Computed values

- CsKNiF6 (F-43m): PBEsol shear modulus (Hill average) 7.54 GPa, Young's modulus (Hill average) 20.07 GPa, elastic constant C11 31.83 GPa, elastic constant C12 13.86 GPa, elastic constant C44 6.70 GPa
- NbW3CrN5 (P3m1), -1.5% biaxial strain in the (0001) plane, other dimensions held: PBE mean distance to the nearest neighbour 2.141 Å, shortest distance from W to its first shell of neighbours 2.142 Å, longest distance from W to its first shell of neighbours 2.211 Å
- WSnS4, two-dimensional (2D) nanosheet: BLYP work function 5.37 eV
- HfZrO4 (HZO) (Pc), +0.5% isotropic strain within the (010) plane: PBEsol lowest optical phonon at the zone centre (negative if imaginary) 104.4 cm⁻¹, mean electronic relative permittivity 5.117, long-wavelength refractive index (mean over directions) 2.262
- MgZn3O4 (P3m1): GW (G₀W₀@PBE) calculated band gap 2.54 eV; vs expt.: Mg0.25Zn0.75O (alloy, wurtzite, P63mc): band gap = 3.8 eV (film, 300 K, optical absorption)
- ScIrSi3 (I4mm), [110] axis strained uniaxially by +1.5%: PET-OMat-S (machine-learned potential) energy relative to the unstrained cell 1.168 meV/atom, uniaxial stress, positive in tension 1.524 GPa
- Co5PdNi (Cm), -1% isotropic strain within the (001) plane: PBE longest distance from Pd to its first shell of neighbours 2.621 Å, strain normal to the (001) plane 1.129 %
- Ti2Se2STe (P3m1), at 2 GPa: LDA volume 20.1 Å³ per atom